{"formula": "InTe", "sg": "R3m", "case": "sheet, 2 layers", "xc": "HSE06@PBE", "calculated band gap [eV]": 1.5, "experimental value": "InTe (P63/mmc): band gap = 1.8 eV (film, 2 layers, scanning tunnelling spectroscopy)"}
{"formula": "cubic PbF₂", "case": "Cl at the F position (Cl(F)), sublattice concentration 1/16", "xc": "DFT-PBEsol", "lattice constant a [Å]": 5.981, "mean distance from the doped site to its 4 nearest neighbours [Å]": 2.737, "change in volume per atom [%]": 4.649}
{"formula": "A-Gd₂O₃ (0001) surface", "case": "film thickness 11.9 Å", "xc": "WC", "remark": "doubtful: it includes the strain energy of another functional's geometry", "surface energy [J/m2]": 0.9}
{"formula": "ordered Sn₁.₅Ge₁.₅H", "case": "freestanding sheet, Br substitution at the outermost H sites", "xc": "DFT-PBE", "work function [eV]": 5.3}
{"formula": "CuZrSi₂", "sg": "P4/nmm, #129", "xc": "DFT-PBEsol", "density of states within about 0.2 eV of the Fermi level [states/eV per atom]": 0.406}
{"formula": "B20 NiSi", "case": "neutral N interstitial defect (Nᵢ), 32-atom supercell, Ni-rich conditions", "xc": "DFT-r2SCAN", "formation energy [eV]": 1.6}
{"formula": "ordered In₀.₅Ga₀.₅S", "sg": "R3m, #160", "xc": "DFT-HSE06", "calculated band gap [eV]": 1.7}
{"formula": "Ni2GeSi", "sg": "P21/m", "case": "(010) surface, 5.0 Å film", "xc": "DFT-PBE", "work function [eV]": 4.6}